At the r²SCAN, with faces that a learned potential relaxed and DFT didn't level, Fe2Zn5 [P3m1, no. 156] shows a nanoparticle formation energy ΔE_f at a size of 5 nm, using slab models relaxed only with a machine-learned interatomic potential of 0.143 eV per atom.
According to r²SCAN+rVV10, the (112) ZrPd6Bi surface [P4/mmm, no. 123] has a workfunction of 4.7 eV.
At the DFT-r2SCAN level, Ni3Sn-type La3Al shows a calculated energy gap of 0.0 eV. Experiment gives La3Al (P63/mmc) a band gap of 0 eV (a metal, no gap).
According to G0W0 from HSE06, Sb3AsSe6 [P21/m, no. 11] (start: HSE06) has a minimum direct energy gap E_g from HSE06-based G₀W₀ of 0.58 eV and a smallest vertical gap relative to the band gap E_g, both from HSE06-based G₀W₀ of 0.12 eV.
According to DFT-r2SCAN, ZnBeGe2N4 [Pc, no. 7] has a calculated energy gap of 3.0 eV.
According to DFT-r2SCAN, ZnGa3 [Pm-3m, no. 221] has a theoretical density of 6.75 g/cm3, an E_compound − E_competing phases of 129 meV atom⁻¹, a cohesive energy of 2.37 eV per atom and a density of states at the Fermi energy of 0.30 per eV per atom.
According to r²SCAN+rVV10, Sc4GaS2 [Cmcm] has a theoretical density of 3.83 g/cm3, an E_compound − E_competing phases of 5 meV atom⁻¹, a cohesive energy of 5.20 eV per atom and a density of states at the Fermi energy of 0.62 per eV per atom.
According to r²SCAN+U, TlFeO3 [Pnma, no. 62] has a G of 73 GPa and an elastic modulus of 192 GPa.
According to G0W0 from r²SCAN, Li2BaSnS4 [I-42m, no. 121] (start: r²SCAN) has a minimum direct G0W0 band gap (r2SCAN starting point) of 4.33 eV and a G₀W₀/r²SCAN gap difference E_g(direct) − E_g(fundamental) of 0.00 eV. Measurements on Li2BaSnS4 (I-42m) find a band gap of 3.07 eV (powder).
At the r²SCAN+rVV10 level, HgIn2Se4 [I-4] shows an elongation of the crystal's equilibrium form of 1.129, an equilibrium morphology flatness of 1, a relative area of the most exposed facet family in the Wulff construction of 46 %, a surface energy weighted by Wulff facet area fractions of 0.55 J/m^2, a formation energy E_f of 5 nm NPs of -0.452 eV per atom and a sphericity Ψ of the equilibrium particle shape of 0.94.
According to DFT-r2SCAN, CsCl-type GdZn has a bulk modulus B_0 of 62 GPa.
According to r²SCAN+rVV10, the (0001) HfHS surface [R-3m, no. 166] has a surface energy σ of 0.2 J/m^2.